[PBE] LaTiPt2 in Fm-3m (remark: not the ground state): DOS near E_F (about ±0.2 eV) = 1.336 states/eV per atom, average Fermi velocity = 2.999 10⁵ m/s, spin polarisation near the Fermi level = 50.77 %
[PBE] trigonal Pt2TiSe6 in P-3m1: theoretical E_gap = 0.00 eV
[PBE+D3(BJ)] TiIrBr6 in C2 (remark: doubtful: the gap is so narrow that the bands may be crossed or inverted): theoretical E_gap = 0.07 eV
[MACE-MPA-0 (machine-learned potential)] BaLaSn2O6 in R32: volume = 14.8 Å3/atom
[PBE] tetragonal PdCo2Fe in P4/mmm: net spin moment = 1.62 Bohr magnetons per atom
[PET-OMat-S (machine-learned potential)] trigonal Co2Ag in P-3m1: volume = 13.3 Å3/atom
[SCAN] cubic barium titanate in Pm-3m, +1.2% isotropic strain within the (001) plane: volume = 12.9 Å3/atom [observed: unstrained BaTiO3 (Pm-3m): volume 13.14 Å³/atom (298 K, diffraction)]
[GLLB-SC] monoclinic MoW3Se6Te2 in Pm: hole eff. mass (directional harmonic avg.) = 1.043 m_e
[r2SCAN] hexagonal MgFBr in P63/mmc: volume = 22.9 Å3/atom
[PBEsol] tetragonal bilayer strontium ruthenate, -3.6% uniaxial deformation along [001]: a-axis lattice constant = 3.944 Å, unit cell dimension c = 19.57 Å, density ρ = 6.293 g/cc, average nearest-neighbor distance = 2.080 Å, shortest Ru nearest-neighbour distance = 1.927 Å, longest Ru bond length in the first coordination shell = 1.973 Å [observed: unstrained Sr3Ru2O7 (I4/mmm): a = 3.89, c = 20.552 Å (diffraction)]
[LDA] cubic aluminum arsenide in Pa-3: density ρ = 4.131 g/cc, average nearest-neighbor distance = 2.409 Å, a-axis lattice constant = 6.894 Å, mean bond length between the Al site and its 4 nearest neighbours = 2.466 Å [observed: AlAs (F-43m): density 3.73 g/cm³ (300 K)]
[PBEsol] monoclinic Al4PAsSb2 in Cm (remark: doubtful): hole eff. mass (directional harmonic avg.) = 0.222 m_e